Computed values

Formula  Space group  Theory  V/N [A^3/atom]  experiment
B4 Co1 Gd2 Ir1  Pmn21  r2SCAN+rVV10  12.2  -
Al1 C3 Zr3  P63/mmc  r2SCAN meta-GGA  14.1  -
Rb2 Se5  P212121  r2SCAN+rVV10  31.3  volume 32.22 Å³/atom (diffraction)
Al3 B8 Li1  P6/mmm  r2SCAN meta-GGA  8.3  -
Ag1 Ga1 S1 Te1  Pna21  r2SCAN meta-GGA  25.9  -
Fe1 K1 O4 Si1  P21  r2SCAN+U+rVV10  14.4  -
cubic BSb  -  HSE06 hybrid DFT  17.8  -
Al1 In4 Li1 S5 Se3  R3m  r2SCAN+rVV10  22.3  -
Cu1 Dy1 In1  P-62m  r2SCAN meta-GGA  20.7  -
Mo4Te5Se3  R3m  r2SCAN+rVV10  23.9  -
Be3 V2 Zn1  P63/mmc  DFT (PBEsol)  10.3  -
Ir1 Re7  P-3m1  r2SCAN meta-GGA  14.6  -
H6 Th2 Y1  Immm  r2SCAN meta-GGA  13.1  -
Al4 Cu1 Li1  I4/mmm  r2SCAN meta-GGA  15.0  -
Bi2Ge4Te5Se2  Cm  r2SCAN+D4  29.2  -
La3Cu3P4  I-43d  DFT (PBEsol)  18.9  -